DFT results

At the r2SCAN+rVV10 level, AuSb2S2 (P-1) shows a mean density of states in a window of roughly ±0.4 eV centred on E$_{F}$ of 0.196 states/eV per atom. At the HSE06 hybrid DFT level, the V$_\text{W}^{×}$ defect (14-fold site) in MoW$_{2}$Nb$_{3}$ (P4mm, #99) (24-atom supercell) shows a mean density of states in a window of roughly ±0.4 eV centred on E$_{F}$ of 0.710 states/eV per atom. According to r2SCAN+SOC, a neutral Au vacancy (3-fold site) in Sr2Au6Ge3 (P31m) (33-atom cell) has a mean density of states in a window of roughly ±0.4 eV centred on E$_{F}$ of 0.391 states/eV per atom. At the r2SCAN meta-GGA level, Pt$_{4}$Co$_{3}$Fe (I4/mmm, #139) shows a mean density of states in a window of roughly ±0.4 eV centred on E$_{F}$ of 0.608 states/eV per atom, a spin polarization near the Fermi level of -54.52 % and a maximum spin magnetic moment on a single atom of 3.409 μB. At the rev-vdW-DF2 level, RuB$_{2}$ (Pmmn, #59) shows a mean density of states in a window of roughly ±0.4 eV centred on E$_{F}$ of 0.256 states/eV per atom. At the vdW-DF-cx level, MgNbPt2 (P4/mmm) shows a mean density of states in a window of roughly ±0.4 eV centred on E$_{F}$ of 0.429 states/eV per atom. At the MS1 level, a neutral vanadium-on-Mo antisite defect in MoV$_{2}$ (Fd-3m, #227) (24-atom supercell) shows a mean density of states in a window of roughly ±0.4 eV centred on E$_{F}$ of 0.714 states/eV per atom. At the r2SCAN+SOC level, a neutral Y vacancy (15-fold site) in Y5AgZn2 (Fmmm) (32-atom cell) shows a mean density of states in a window of roughly ±0.4 eV centred on E$_{F}$ of 1.088 states/eV per atom. At the MS-PBEl level, the V$_\text{C}^{×}$ defect in Al$_{2}$LaC$_{2}$ (P-3m1, #164) (30-atom supercell) shows a mean density of states in a window of roughly ±0.4 eV centred on E$_{F}$ of 0.259 states/eV per atom. According to r2SCAN meta-GGA, As substituting for Ge (3-fold site) in La2Pt2Ge3 (P21/m) (1 in 12) has a mean density of states in a window of roughly ±0.4 eV centred on E$_{F}$ of 0.387 states/eV per atom. At the r2SCAN meta-GGA level, the V$_\text{U}^{×}$ defect in SnPdU (P6$_{3}$/mmc, #194) (36-atom supercell) shows a mean density of states in a window of roughly ±0.4 eV centred on E$_{F}$ of 0.765 states/eV per atom, a spin polarization near the Fermi level of 56.79 %, a net spin magnetic moment per cell of 32.19 μB and a maximum spin magnetic moment on a single atom of 2.567 μB. At the r2SCAN meta-GGA level, the In$_\text{Au}$ defect in ZnAu$_{4}$PdMg$_{2}$ (P4/mmm, #123) (substituted fraction x = 1/16) (remark: doubtful) shows a mean density of states in a window of roughly ±0.4 eV centred on E$_{F}$ of 0.275 states/eV per atom. According to HSE06 hybrid DFT, the Mg$_\text{Co}$ defect in cubic Laves phase Co$_{2}$Ti (substituted fraction x = 1/16) has a mean density of states in a window of roughly ±0.4 eV centred on E$_{F}$ of 0.862 states/eV per atom. According to GGA-PBEsol, the Na$_\text{Zr}$ defect (next to 8 In and 4 Zr) in In$_{3}$AuZr$_{4}$ (P4/mmm, #123) (substituted fraction x = 1/16) has a mean density of states in a window of roughly ±0.4 eV centred on E$_{F}$ of 0.669 states/eV per atom. At the GGA-PBEsol level, the V$_\text{Sc}^{×}$ defect in InSc$_{2}$Mg (Cmcm, #63) (32-atom supercell) shows a mean density of states in a window of roughly ±0.4 eV centred on E$_{F}$ of 0.831 states/eV per atom. According to GGA-PBEsol, the Ir$_\text{Co}^{×}$ defect in CoIrW$_{2}$ (P4/mmm, #123) (32-atom supercell) has a mean density of states in a window of roughly ±0.4 eV centred on E$_{F}$ of 0.579 states/eV per atom. At the SCAN level, Ba2Pt6SnGe (C2/m) shows a mean density of states in a window of roughly ±0.4 eV centred on E$_{F}$ of 0.310 states/eV per atom. According to mBEEF, breathing pyrochlore Cr$_{4}$InCuS$_{8}$ has a mean density of states in a window of roughly ±0.4 eV centred on E$_{F}$ of 0.114 states/eV per atom, a spin polarization near the Fermi level of 60.94 % and a maximum spin magnetic moment on a single atom of 3.054 μB. Experimentally, it has an ordered moment of 2.54 μB (A-site ordered spinel (breathing pyrochlore), for Cr, 2 K, powder neutron diffraction). According to GGA-PBEsol, Ge3SnPb4 (Cm) has a mean density of states in a window of roughly ±0.4 eV centred on E$_{F}$ of 0.229 states/eV per atom. At the HSE06 hybrid DFT level, a neutral Cu interstitial in NbCuSe2 (P63mc) (32-atom cell) shows a mean density of states in a window of roughly ±0.4 eV centred on E$_{F}$ of 0.204 states/eV per atom. At the DFT-LDA level, the V$_\text{Mg}^{×}$ defect in half-Heusler CuMgSb (F-43m, #216) (24-atom supercell) shows a mean density of states in a window of roughly ±0.4 eV centred on E$_{F}$ of 0.229 states/eV per atom. At the GGA-PBEsol level, Sb substituting for As in Sc4AsTe3 (Cmmm) (1 in 4) shows a mean density of states in a window of roughly ±0.4 eV centred on E$_{F}$ of 0.580 states/eV per atom. According to HSEsol, RuWNbTi (Pmmm, #47) has a mean density of states in a window of roughly ±0.4 eV centred on E$_{F}$ of 0.506 states/eV per atom. According to DFT-LDA, 1T-VS$_{2}$ (P-3m1, #164) has a mean density of states in a window of roughly ±0.4 eV centred on E$_{F}$ of 0.582 states/eV per atom and a maximum spin magnetic moment on a single atom of 0.000 μB. According to r2SCAN+SOC, NbZr$_{2}$CN$_{2}$ (I4/mmm, #139) has a mean density of states in a window of roughly ±0.4 eV centred on E$_{F}$ of 0.302 states/eV per atom. At the vdW-DF2 level, the H$_\text{i}^{×}$ defect in ZnLa$_{2}$Ge (Fm-3m, #225) (32-atom supercell) shows a mean density of states in a window of roughly ±0.4 eV centred on E$_{F}$ of 0.785 states/eV per atom. According to GGA-PBEsol, the Au$_\text{Pd}$ defect (next to 3 Pb and 6 Yb) in PbPdYb (P-62m, #189) (x_Au = 16.7%) (remark: doubtful: the average over energy may be far from the value at the Fermi level itself, and can even change the other way) has a mean density of states in a window of roughly ±0.4 eV centred on E$_{F}$ of 4.568 states/eV per atom. At the r2SCAN meta-GGA level, the V$_\text{Al}^{×}$ defect (next to 8 Al, 2 Mo, 1 Ta and 1 Ti) in Al$_{8}$Mo$_{2}$TaTi (Imm2, #44) (36-atom supercell) shows a mean density of states in a window of roughly ±0.4 eV centred on E$_{F}$ of 0.524 states/eV per atom. At the HSE06 hybrid DFT level, the Mo$_\text{Fe}$ defect in Fe$_{2}$Mn$_{3}$Ge$_{3}$ (P6$_{3}$/mcm, #193) (substituted fraction x = 1/8) shows a mean density of states in a window of roughly ±0.4 eV centred on E$_{F}$ of 0.330 states/eV per atom, a spin polarization near the Fermi level of -7.57 %, a net spin magnetic moment per cell of 63.64 μB and a maximum spin magnetic moment on a single atom of 4.005 μB. According to r2SCAN meta-GGA, the C$_\text{i}^{×}$ defect in SnCu$_{3}$ (I4/mmm, #139) (32-atom supercell) has a mean density of states in a window of roughly ±0.4 eV centred on E$_{F}$ of 0.292 states/eV per atom. According to r2SCAN meta-GGA, the Li$_\text{Ga}$ defect in GaZnMg$_{6}$ (I4/mmm, #139) (substituted fraction x = 1/5) has a mean density of states in a window of roughly ±0.4 eV centred on E$_{F}$ of 0.347 states/eV per atom. At the optB88-vdW level, β-ZrSi (Cmcm) shows a mean density of states in a window of roughly ±0.4 eV centred on E$_{F}$ of 0.350 states/eV per atom.